Calculated properties

## tetragonal BaO2 (I4/mmm), +2.4% biaxial strain in the (001) plane
r2SCAN meta-GGA results
volume: 17.2 A^3/atom
experiment: unstrained BaO2 (I4/mmm): volume = 16.52 Å³/atom (diffraction)

## Ca₄SeO₃ (Pm3̄m, no. 221)
PET-OMAD-S (machine-learned potential) results
volume: 17.1 A^3/atom

## WMoN2 (P-6m2)
DFT (PBEsol) results
volume: 10.0 A^3/atom

## MgSr₃O₄ (Pm3̄m, no. 221)
DFT (PBEsol) results
volume: 15.5 A^3/atom

## AlGaInP₃ (P3m1, no. 156), +0.8% uniaxial strain along [0001]
r2SCAN+D3(BJ) results
volume: 22.0 A^3/atom

## marcasite-type RuAs2 (Pnnm), -1% biaxial strain in the (001) plane
DFT (PBEsol) results
volume: 16.3 A^3/atom
experiment: unstrained RuAs2 (Pnnm): volume = 16.61 Å³/atom (diffraction)

## boron subphosphide (B₆P) (R3̄m, no. 166)
WC results
volume: 8.7 A^3/atom

## tetragonal calcium carbide, at 20 GPa
r2SCAN+D3(BJ) results
volume: 12.7 A^3/atom
experiment: CaC2 (P-1) at ambient pressure: volume = 16.32 Å³/atom (diffraction)

## AlOs (Pm3̄m, no. 221)
DFT-LDA results
volume: 13.1 A^3/atom

## boron nitride (BN) (F4̄3m, no. 216)
PBE+D3(BJ) results
volume: 5.9 A^3/atom
experiment: volume = 5.91 Å³/atom (diffraction)

## AgAl₃ (P4/mmm, no. 123)
PET-OMAD-S (machine-learned potential) results
volume: 16.1 A^3/atom

## CdZn3Se4 (Cm)
DFT-LDA results
volume: 22.8 A^3/atom

## BeHgS2 (R3m)
PET-OMat-S (machine-learned potential) results
volume: 20.1 A^3/atom

## SnZnY (P6₃/mmc, no. 194)
PET-OMAD-S (machine-learned potential) results
volume: 21.8 A^3/atom

## NaZn2 (Fd-3m)
PET-OMAD-S (machine-learned potential) results
volume: 17.8 A^3/atom

## GaAlO3 (R3m)
DFT-LDA results
remark: doubtful: it relaxed to a cell whose proportions differ from the given one's by over 8%
volume: 9.6 A^3/atom

## TaZrB₂ (P4/mmm, no. 123)
DFT (PBEsol) results
volume: 12.9 A^3/atom

## hexagonal gallium nitride, at 4 GPa
PET-MAD-S 1.6 (machine-learned potential) results
volume: 11.1 A^3/atom
experiment: GaN (P63mc) at ambient pressure: volume = 11.52 Å³/atom (diffraction)

## A15 trimolybdenum silicide (Pm3̄n, no. 223)
PET-OMAD-S (machine-learned potential) results
volume: 14.3 A^3/atom
experiment: volume = 14.64 Å³/atom (diffraction)

## ScLa₃As₄ (Pm3̄m, no. 221)
PET-OMAD-S (machine-learned potential) results
volume: 27.0 A^3/atom

## Rb₂ICl (P4/mmm, no. 123)
DFT (PBEsol) results
volume: 42.8 A^3/atom

## ZnAlLi₂ (Pmma, no. 51), 2 + 2 superlattice
PBE+D4 results
volume: 14.6 A^3/atom

## AgSrTeF (P4/nmm, no. 129)
DFT (PBEsol) results
volume: 21.8 A^3/atom

## hcp Al (P63/mmc)
EAM (force field) results
volume: 17.0 A^3/atom
experiment: Al (Fm-3m): volume = 16.60 Å³/atom (diffraction)